{"compound": "Sc2PbSnO6", "space_group": "R3", "system": "+1% biaxial strain in the (0001) plane", "method": "hybrid DFT (HSE06)", "lattice constant a [Å]": 5.586, "lattice constant c [Å]": 14.61, "density [g/cm³]": 6.460, "mean distance to the nearest neighbour [Å]": 2.102, "shortest distance from Sn to its first shell of neighbours [Å]": 2.075, "longest distance from Sn to its first shell of neighbours [Å]": 2.119}
{"compound": "Ag2LiSbTe4", "space_group": "I-42m", "method": "DFT (r2SCAN)", "remark": "doubtful: the gap is so narrow that the bands may be inverted", "hole mass (harmonic mean over directions) [m_e]": 0.174}
{"compound": "NbPt", "space_group": "P4/nmm", "method": "PET-OMAD-S (machine-learned potential)", "elastic constant C44 [GPa]": 84.12, "Poisson's ratio (Hill average)": 0.363, "longitudinal speed of sound in a polycrystal [km/s]": 4.510, "transverse speed of sound in a polycrystal [km/s]": 2.089, "elastic Debye temperature [K]": 277.0}
{"compound": "Al3PAs2", "space_group": "I-4m2", "system": "at 3 GPa", "method": "vdW-DF3-opt1", "volume [Å³ per atom]": 21.3}
{"compound": "orthorhombic TiPSe", "space_group": "Immm, No. 71", "method": "MS0", "formation energy [eV per atom]": -0.99}
{"compound": "K2PtBr4", "space_group": "P4/mmm", "method": "HSE06@PBE", "theoretical band gap [eV]": 2.74}
{"compound": "Cu2CdVS2Se2", "space_group": "Fmm2", "method": "DFT (r2SCAN)", "volume [Å³ per atom]": 21.2}
{"compound": "tetragonal MgAgCsTe2", "space_group": "I-4m2, No. 119", "system": "+3% uniaxial strain along [100]", "method": "DFT (r2SCAN)", "lattice constant c [Å]": 15.82, "density [g/cm³]": 5.004, "mean distance to the nearest neighbour [Å]": 3.090, "shortest distance from Te to its first shell of neighbours [Å]": 2.856, "longest distance from Te to its first shell of neighbours [Å]": 2.887, "mean transverse strain [%]": -0.647}
{"compound": "monoclinic WNiO4", "space_group": "P2/c, No. 13", "system": "-1.5% biaxial strain in the (100) plane", "method": "hybrid DFT (HSE06)", "remark": "not the ground state; without LO-TO splitting", "highest zone-center phonon frequency [cm⁻¹]": 921, "observed": "unstrained WNiO4 (monoclinic wolframite, P2/c): highest zone-centre phonon = 892 cm⁻¹ (single crystal, 300 K, polarized Raman scattering)"}
{"compound": "CaNi3Al2", "space_group": "P6/mmm", "method": "hybrid DFT (HSE06)", "bulk modulus [GPa]": 110}
{"compound": "orthorhombic PdCs2Te2", "space_group": "Immm, No. 71", "method": "PET-OMAD-S (machine-learned potential)", "volume [Å³ per atom]": 37.1}
{"compound": "orthorhombic Al3RhCu2", "space_group": "Cmmm, No. 65", "method": "HISS+SOC", "theoretical band gap [eV]": 0.00}
{"compound": "PtAsO2F6", "space_group": "Cmmm", "method": "rVV10", "volume [Å³ per atom]": 13.5}
{"compound": "NaRhF6", "space_group": "R-3", "method": "MS0", "net magnetic moment [μB per atom]": 0.25}
{"compound": "tetragonal GaCu2BTe4", "space_group": "I-4, No. 82", "system": "+0.5% uniaxial strain along [100]", "method": "hybrid DFT (HSE06)", "theoretical band gap [eV]": 1.56}
{"compound": "cubic ZnPbCs2F6", "space_group": "Fm-3m, No. 225", "method": "DFT (PBEsol)", "bulk modulus [GPa]": 59}
{"compound": "tetragonal Zn3Ni2Ru", "space_group": "P4/mmm, No. 123", "method": "hybrid DFT (HSE06)", "volume [Å³ per atom]": 12.3}
{"compound": "Na4OBrI", "space_group": "I4mm", "method": "DFT (PBEsol)", "bulk modulus [GPa]": 24}
{"compound": "monoclinic Al2Ga2NP3", "space_group": "C2, No. 5", "method": "GFN1-xTB (tight binding)", "shear modulus (Hill average) [GPa]": 40.15, "Young's modulus (Hill average) [GPa]": 101.9, "Poisson's ratio (Hill average)": 0.269, "Vickers hardness (empirical estimate) [GPa]": 6.063, "longitudinal speed of sound in a polycrystal [km/s]": 6.271, "transverse speed of sound in a polycrystal [km/s]": 3.528}
{"compound": "monoclinic Si2SSe3", "space_group": "C2, No. 5", "method": "DFT (LDA)", "remark": "doubtful", "mean electron effective mass [electron masses]": 0.45}
{"compound": "rhombohedral AlGa3P3Sb", "space_group": "R3m, No. 160", "system": "on the lattice of Ga3AlP3As", "method": "DFT (PBEsol)", "lowest optical phonon at the zone centre (negative if imaginary) [cm⁻¹]": 37.79}
{"compound": "hexagonal Pd2Si3", "space_group": "P6_3/mmc, No. 194", "method": "rev-vdW-DF2", "formation energy [eV per atom]": -0.25}
{"compound": "rhombohedral Ga3InPAs3", "space_group": "R3m, No. 160", "system": "+3% uniaxial strain along [1-100], other dimensions held", "method": "CHGNet 0.3.0 (machine-learned potential)", "lowest optical phonon at the zone centre (negative if imaginary) [cm⁻¹]": 16.43}
{"compound": "rhombohedral CoLa6O12", "space_group": "R-3, No. 148", "method": "hybrid DFT (HSE06)", "net magnetic moment [μB per atom]": 0.16}